Computed values

* NbPdAl in I4mm, No. 107: PBEsol volume 15.2 Å³ per atom
* Li2TlAsS4 in I-42m, No. 121: r2SCAN volume 22.6 Å³ per atom
* LaPtTe in P-6m2, No. 187: HSE06 volume 25.2 Å³ per atom
* C49-titanium disilicide, +2% biaxial strain parallel to (100): SevenNet-0 (machine-learned potential) volume 14.6 Å³ per atom [experimental value: unstrained TiSi2 (Fddd): volume 14.14 Å³/atom (diffraction)]
* silicon phosphide in P-3m1, No. 164: rev-vdW-DF2 volume 20.6 Å³ per atom [experimental value: SiP (Cmc21): volume 20.64 Å³/atom (293 K, diffraction)]
* Ti4WCo5 in P4/mmm, No. 123: PBEsol volume 12.6 Å³ per atom
* TiNb2B6 in R-3m: PET-OMAD-S (machine-learned potential) volume 8.9 Å³ per atom
* tricalcium aluminate in I4/mmm, No. 139: MACE-MPA-0 (machine-learned potential) volume 11.9 Å³ per atom [experimental value: Ca3Al2O6 (Pm-3m): volume 13.43 Å³/atom (diffraction)]